Computed values

We ran r2SCAN+D3(BJ)-ATM on monoclinic RbCsH2Te2 [No. 6] (superlattice with 1/1 periodicity) and found that its cell volume per atom is 36.6 Å^3/atom.

When trigonal MoVC2 [No. 156] (superlattice with 4/4 periodicity) is calculated with PET-OMat-S (machine-learned potential), the cell volume per atom is 9.9 Å^3/atom.

We ran HSE06 hybrid DFT on wurtzite ZnO [P63mc] and found that its cell volume per atom is 11.9 Å^3/atom. As measured, ZnO (P63mc) has a volume of 11.90 Å³/atom (293 K, diffraction).

When hexagonal SnIn [No. 187] (superlattice with 3/3 periodicity) is calculated with r2SCAN meta-GGA, the cell volume per atom is 26.8 Å^3/atom.

We ran DFT (PBEsol) on Nb5V5Cr2 [Pmma] (2 + 2 superlattice) and found that its cell volume per atom is 14.6 Å^3/atom.

We ran PET-MAD-S 1.6 (machine-learned potential) on monoclinic Sn8AuPd [No. 13] (superlattice with 2/2 periodicity) and found that its cell volume per atom is 24.9 Å^3/atom.

We ran DFT-LDA on SnPbBiSbO4Cl2 [Cm] (2 + 2 superlattice) and found that its cell volume per atom is 17.8 Å^3/atom.

When Pd4AgAuSn2 [P4/mmm] (1 + 1 superlattice) is calculated with vdW-DF3-opt2, the cell volume per atom is 16.7 Å^3/atom.